Calculated properties

formula & symmetry & system & theory & remark & result & experiment \\
\hline
BaMoF6 & R-3 & - & DFT-r2SCAN & doubtful: the average over energy may be far from the value at the Fermi level itself, and can even change the other way & mean density of states in a window of roughly ±0.2 eV centred on E$_{F}$ 0.991 states/eV per atom & - \\
6H-ZnS & P63mc & +3% uniaxial strain along [11-20], other dimensions held & DFT-HSE06 & - & calculated minimum direct band gap 3.163 eV; directional harmonic mean hole mass ⟨1/m$_{h}$*⟩⁻¹ 0.444 mₑ; total energy per atom referenced to zero strain 5.315 meV per atom; σ (uniaxial, tension positive) 3.353 GPa & unstrained ZnS (6H, P63mc): band gap 3.84 eV; unstrained ZnS (phase not stated): hole mass 0.58 m_e \\
InGaSSe & - & freestanding sheet, +1.5% biaxial strain in its plane & HSE06@PBE & - & ionization potential 5.9 eV & - \\
intermetallic WAu$_{7}$ & I4/mmm, no. 139 & - & PET-OMat-S (machine-learned potential) & - & lowest ω$_{opt}$(Γ) (< 0 if imaginary) 43.07 cm^-1 & - \\
molybdenum selenide MoSe$_{2}$ & P-6m2, no. 187 & at 1 GPa & mTASK & doubtful & directional harmonic mean hole mass ⟨1/m$_{h}$*⟩⁻¹ 1.187 mₑ & MoSe2 (P63/mmc): hole mass 0.6 m_e (monolayer, 80 K, micro-ARPES) \\
D03 Fe$_{3}$Ge & - & no spin & PBEsol+SOC & - & mean density of states in a window of roughly ±0.2 eV centred on E$_{F}$ 3.084 states/eV per atom; ΔE relative to the FM-initialized calculation 329.5 meV per Fe atom & - \\
C$_{8}$H$_{8}$Br$_{4}$ & P2$_{1}$/c, no. 14 & at 2 GPa & DD-PBE0 & - & calculated minimum direct band gap 5.505 eV & - \\
intermetallic Nb$_{2}$MoCu & P4/mmm, no. 123 & - & PET-OMat-S (machine-learned potential) & - & volume per atom 16 Å^3/atom & - \\
AgCdPS$_{4}$ & I-4, no. 82 & - & DFT-PBEsol & - & calculated minimum direct band gap 2.305 eV & - \\
orthorhombic GeSe & - & +1.5% uniaxial strain along [010] & r²SCAN+rVV10 & - & total energy per atom referenced to zero strain 0.987 meV per atom; σ (uniaxial, tension positive) 0.868 GPa & - \\
TaNbPt & P4/nmm & - & DFT-PBEsol & - & elastic constant C$_{33}$ 355.3 GPa; elastic constant C$_{44}$ 67.51 GPa; isotropic Poisson ratio (VRH) 0.351; longitudinal wave speed c$_{L}$ in a polycrystal 4.607 km s⁻¹; isotropic aggregate V$_{S}$ 2.206 km s⁻¹; Θ$_{D}$ (elastic) 288.4 K & - \\
Pt2CoNi9 & P4/mmm & - & DFT-r2SCAN & - & magnetization M 0.8 μB/atom & - \\
Mg4CuGa & I422 & +2.4% biaxial strain in the (110) plane, other dimensions held & DFT-r2SCAN & - & mean nearest-neighbour (NN) spacing 2.769 Å; shortest Cu nearest-neighbour distance 2.667 Å; largest Cu–ligand distance in the first coordination shell 2.837 Å & - \\
aluminum gallium arsenide AlGa$_{6}$As$_{7}$ & R3m, no. 160 & - & DFT-PBEsol & - & electron effective mass 0.03 mₑ & - \\
intermetallic La$_{3}$Cu$_{3}$Bi$_{4}$ & I-43d, no. 220 & +2% uniaxial strain along [110], other dimensions held & DFT-PBEsol & - & total energy per atom referenced to zero strain 3.875 meV per atom; σ (uniaxial, tension positive) 2.499 GPa & - \\
tantalum nickel boride TaNiB & Cmcm, no. 63 & at 4 GPa & DFT-PBEsol & - & mean density of states in a window of roughly ±0.2 eV centred on E$_{F}$ 0.343 states/eV per atom & - \\
Tl$_{4}$SSe & C2/m, no. 12 & - & DFT-r2SCAN & - & mean density of states in a window of roughly ±0.2 eV centred on E$_{F}$ 0.057 states/eV per atom & - \\
KAlSe2 & I4/mcm & - & B3LYP & - & calculated electronic band gap 4.3 eV & - \\
mercury fluoride HgF & P6$_{3}$mc, no. 186 & - & DFT (LDA) & doubtful: it includes the strain energy of another functional's geometry & formation enthalpy -1.0 eV/atom & Hg2F2 (tetragonal, I4/mmm): formation enthalpy -492 kJ/mol (298 K) \\
Zr4Ir4FeCoNi2Al4 & I-42m & +3% biaxial strain in the (001) plane & SevenNet-l3i5 (machine-learned potential) & - & volume per atom 15 Å^3/atom & - \\
lutetium iron silicide LuFeSi & Pnma, no. 62 & - & DFT-r2SCAN & - & mean density of states in a window of roughly ±0.4 eV centred on E$_{F}$ 0.960 states/eV per atom & - \\
intermetallic LaYPt$_{4}$Ni$_{6}$ & Immm, no. 71 & spins alternating (010) planes & DFT-PBEsol & - & crystal density 12.24 g cm⁻³; mean nearest-neighbour (NN) spacing 2.585 Å & - \\
MnS2 & P63mc & -1.2% biaxial strain in the (0001) plane & optPBE-vdW & - & mean density of states in a window of roughly ±0.2 eV centred on E$_{F}$ 0.360 states/eV per atom; spin polarisation in the vicinity of the Fermi level -20.05 %; highest spin magnetic moment among all atomic sites 2.826 μB; ⟨σ$_{∥}$⟩ (tension positive) -1.148 GPa & unstrained MnS2 (Pa-3): ordered moment 5 μB (for Mn, 4.2 K) \\
C$_{20}$H$_{13}$Br$_{2}$As & P-1, no. 2 & - & rVV10 & - & lowest ω$_{opt}$(Γ) (< 0 if imaginary) 29.93 cm^-1 & - \\
lithium tantalum oxide LiTaO$_{3}$ & Pnma, no. 62 & at 6 GPa & DFT-HSE06 & - & volume per atom 9 Å^3/atom & LiTaO3 (R3c) at ambient pressure: volume 10.56 Å³/atom (diffraction) \\
Sr4CaHg & P4/mmm & - & r²SCAN+D3(BJ) & - & mean density of states in a window of roughly ±0.2 eV centred on E$_{F}$ 1.145 states/eV per atom & - \\
intermetallic Au$_{2}$Ag$_{2}$Sn & C2/c, no. 15 & - & PET-OMat-S (machine-learned potential) & - & volume per atom 19 Å^3/atom & - \\
strontium phosphide SrP & C2/m, no. 12 & - & DFT-PBEsol & - & formation enthalpy -0.9 eV/atom & - \\
Ta4NbC4 & I4/m & - & DFT-r2SCAN & - & a 7.000 Å; lattice parameter c 4.481 Å; crystal density 13.08 g cm⁻³; mean nearest-neighbour (NN) spacing 2.140 Å & - \\
Fe2Mn & C2/m & +1.5% uniaxial strain along [010] & DFT-HSE06 & - & mean density of states in a window of roughly ±0.4 eV centred on E$_{F}$ 0.391 states/eV per atom; highest spin magnetic moment among all atomic sites 3.426 μB & - \\
MgZn$_{3}$STe$_{3}$ & R3m, no. 160 & - & mBJ & - & electron effective mass 0.28 mₑ & - \\
wolframite-type MgWO$_{4}$ & - & -0.5% uniaxial strain along [010] & DFT-HSE06 & doubtful: two programs disagree under PBEsol & directional harmonic mean hole mass ⟨1/m$_{h}$*⟩⁻¹ 2.316 mₑ & - \\